Within DFT-PBE, PbZrSrBaO6 (space group Pmmm) (remark: doubtful) is found to have a hole mass (harmonic mean over directions) of 1.245 m_e.
MoLaCsO5 (space group P4/nmm) was studied in AM05 (remark: doubtful), where its hole mass (harmonic mean over directions) equals 2.813 m_e.
Within optB86b-vdW, PbCaHf2O6 (space group P4/mmm) (remark: doubtful: it includes the strain energy of another functional's geometry) is found to have an energy of formation of -3.1 eV/atom.
Within CHGNet 0.3.0 (machine-learned potential), Ta3S2 (space group Aem2) (-1.5% biaxial strain in the (100) plane) is found to have an energy relative to the unstrained cell of 2.319 meV/atom and a mean in-plane stress, positive in tension of -1.361 GPa.
GaIn2Cu3O6 (space group C2/m) was studied in DFT-PBE (remark: doubtful: it includes the strain energy of another functional's geometry), where its energy of formation equals -1.2 eV/atom.
ScCa2AsO6 (space group I4/m) was studied in DFT-PBEsol, where its energy of formation equals -2.7 eV/atom.
Within DFT (LDA), ScGaO3 (space group R3c) (on the lattice of GaAlO3) is found to have a theoretical smallest direct gap of 5.276 eV.
Nb2TaN3 (space group Amm2) (+1% uniaxial strain along [100]) was studied in MACE-MPA-0 (machine-learned potential), where its energy relative to the unstrained cell equals 1.464 meV/atom and its uniaxial stress, positive in tension equals 4.372 GPa.
ordered Ge2.5Si0.5N4 (space group F-43m) (+4.5% uniaxial strain along [111], other dimensions held) was studied in DFT-PBEsol, where its theoretical smallest direct gap equals 1.589 eV.
TiVHf2N4 (space group Cmmm) was studied in PET-OMat-S (machine-learned potential), where its bulk modulus equals 246 GPa.
MnCdS2 (space group Cm) was studied in DFT-r2SCAN, where its energy of formation equals -0.9 eV/atom.
Within DFT-PBE, VTi3O8 (space group C2/m) (+1.8% shear strain between [010] and [100]) is found to have a theoretical band gap of 0.0 eV.
Within HSE06@PBE, ordered Ga0.25Al0.75N (space group Cm) (+1% biaxial strain in the (001) plane) is found to have a theoretical smallest direct gap of 4.708 eV. Measurements on Ga0.25Al0.75N (alloy, wurtzite, P63mc) find a band gap of 5.25 eV (film, 300 K, deep-UV photoluminescence).
Within PET-MAD-S 1.6 (machine-learned potential), rhombohedral barium titanium oxide (-1.5% uniaxial strain along [0001], other dimensions held) is found to have an energy relative to the unstrained cell of 2.209 meV/atom and a uniaxial stress, positive in tension of -3.707 GPa.
WNb3S8 (space group Cmmm) (at 6 GPa) was studied in DFT (LDA), where its density of states within about 0.4 eV of the Fermi level equals 0.563 states/eV per atom.
LaCrGe3 (space group P63/mmc) (+3% uniaxial strain along [11-20]) was studied in DFT-PBE, where its lattice constant a equals 6.228 Å, its lattice constant c equals 5.722 Å, its density equals 6.941 g/cm³, its mean distance to the nearest neighbour equals 2.641 Å, its shortest distance from Cr to its first shell of neighbours equals 2.505 Å and its longest distance from Cr to its first shell of neighbours equals 2.537 Å. In the lab, unstrained LaCrGe3 (P63/mmc) shows a = 6.198, c = 5.765 Å (polycrystal, 295 K, powder X-ray diffraction).
Within GW (G₀W₀@PBE), HfGeO4 (hafnium germanate) (space group Cmmm) is found to have a theoretical band gap of 3.0 eV.
Within PET-OMat-S+D3(BJ) (machine-learned potential), InBi8LiTe14 (space group P2/m) (-1.5% uniaxial strain along [010]) is found to have an energy relative to the unstrained cell of 0.867 meV/atom and a uniaxial stress, positive in tension of -0.599 GPa.
Within DFT-PBE, SnMgLi (space group P6_3/mmc) is found to have an energy of formation of -0.2 eV/atom.
hexagonal close-packed palladium was studied in GFN1-xTB (tight binding), where its elastic constant C44 equals 20.27 GPa, its Poisson's ratio (Hill average) equals 0.468, its longitudinal speed of sound in a polycrystal equals 3.832 km/s, its transverse speed of sound in a polycrystal equals 0.945 km/s and its elastic Debye temperature equals 127.8 K. Measurements on Pd (Fm-3m) find a Poisson's ratio of 0.39 (polycrystal, 295 K) and a longitudinal speed of sound of 4.68 km/s. Measurements on Pd (fcc, Fm-3m) find a transverse speed of sound of 1900 m/s. Measurements on Pd (phase not stated) find a Debye temperature of 275 K (calorimetric, from data near half the Debye temperature).
Within DFT-r2SCAN, rock-salt KBr (space group Fm-3m) is found to have a mean electron mass of 0.39 m_e. When KBr (Fm-3m) is measured, the electron mass is 0.7 m_e (polaron, cyclotron resonance).
Within DFT-PBEsol, defect chalcopyrite cadmium indium telluride (-0.8% uniaxial strain along [001]) is found to have a lattice constant a of 6.253 Å, a lattice constant c of 12.32 Å, a density of 5.876 g/cm³, a mean distance to the nearest neighbour of 2.807 Å, a shortest distance from Cd to its first shell of neighbours of 2.820 Å and a longest distance from Cd to its first shell of neighbours of 2.820 Å. Experimentally, unstrained CdIn2Te4 (I-4) has a = 6.205, c = 12.401 Å (diffraction). Experimentally, unstrained CdIn2Te4 (defect chalcopyrite, I-4) has a density of 5.9 g/cm³.
Within rev-vdW-DF2, ordered Mo0.75W0.25Se2 (space group Imm2) (remark: doubtful: two programs disagree under rev-vdW-DF2) is found to have a hole mass (harmonic mean over directions) of 0.978 m_e.
Zr3SiO8 (space group P-4m2) was studied in SevenNet-0+D3(BJ) (machine-learned potential), where its volume equals 11 Å³/atom.
Ga3Rb (space group I-4m2) (+2.4% biaxial strain in the (100) plane, other dimensions held) was studied in SevenNet-0+D3(BJ) (machine-learned potential), where its energy relative to the unstrained cell equals 6.328 meV/atom and its mean in-plane stress, positive in tension equals 1.585 GPa.
ordered NiGe0.5Si0.5 (space group Pmc2_1) (+0.75% shear strain between [001] and [010]) was studied in DFT (LDA), where its density of states within about 0.2 eV of the Fermi level equals 0.269 states/eV per atom, its energy relative to the unstrained cell equals 0.297 meV/atom and its shear stress equals 1.035 GPa.
Within DFT-PBE, WMoO6 (space group P21) (+1% biaxial strain in the (001) plane) is found to have a volume of 14 Å³/atom.
AlAuO2 (space group R-3m) was studied in DFT-PBE, where its lowest optical phonon at the zone centre (negative if imaginary) equals -88.95 cm⁻¹.
Within DFT (LDA), TiRu2Nb (space group Fm-3m) is found to have a theoretical band gap of 0.0 eV.
Within PBE+D3(BJ), Bi2SnP2I2 (space group R3m) (at 3 GPa) is found to have a density of states within about 0.2 eV of the Fermi level of 0.516 states/eV per atom.
Within WC, Sr2BaPAs (space group P4mm) is found to have a mean electron mass of 0.27 m_e.
In2SnS2Te2 (space group I-4m2) was studied in DFT-PBE, where its density of states within about 0.2 eV of the Fermi level equals 0.263 states/eV per atom.